First-principles data

With r2SCAN+rVV10, we obtain for monoclinic BSeBr (P2_1/c) an enthalpy of formation of -0.30 eV/atom.
Calculations on PbHfCl6 (P-31c) with r2SCAN+rVV10 yield a minimum optical vibrational frequency of 30 cm-1 and a wavenumber of the highest vibrational mode at the Brillouin zone center with TO–LO splitting of 340 cm-1.
Calculations on stibioclaudetite (SbAsO3) (P2_1/c) with r2SCAN+rVV10 yield an average volume per atom of 15.9 Å³/atom. Experiment gives SbAsO3 (P21/c) a volume of 16.33 Å³/atom (diffraction).
Calculations on rhombohedral SrB2H6 (R3m) with r2SCAN+rVV10 yield an average volume per atom of 10.2 Å³/atom.